Simulation summary

Q: What does HSE06 give for Cs substituting for K in FrK2As (space group Fm-3m) (1 in 16)?
A: The calculated E_LUMO − E_HOMO is 1.030 eV.

Q: What does r2SCAN give for the (110) Sc4WRu5 surface (space group P4/mmm) (6.6 Å thick)?
A: The E_surf is 2.25 J/m².

Task: estimate the PBEsol result for the (100) CsGdTe4 surface (space group P4/nbm) (13.5 Å thick).
Answer: CBM depth below vacuum 3.74 eV

Task: estimate the PBEsol result for a neutral missing cobalt atom (site 1 of 4) in TiV2Co9 (space group P4/mmm) (supercell of 48 atoms).
Answer: mean outward NN displacement Δr around the defect -0.014 angstrom and greatest distance moved by any host atom 0.084 angstrom

Q: What does HSE06 give for BaPdN (space group P42/mmc)?
A: The electronic density of states near the Fermi level (within about 0.4 eV) is 0.357 states/eV per atom.

Q: What does r2SCAN+SOC give for a neutral Zr vacancy in ZrNb3C3 (space group R3m) (28-atom cell)?
A: The electronic density of states near the Fermi level (within about 0.4 eV) is 0.502 states/eV per atom.

Task: estimate the optPBE-vdW result for an indium atom occupying a silver lattice site in AgAlO2 (space group P6_3/mmc) (In doping level: 12.5%) (remark: doubtful).
Answer: calculated largest gap near EF 0.382 eV
When undoped AgAlO2 (Pna21) is measured, the band gap is 2.83 eV.

Q: What does HSE06+D3(BJ) give for an ultrathin sheet of In2Ga4Te3S3 (space group Cm) (1 ML)?
A: The calculated electronic band gap is 2.18 eV.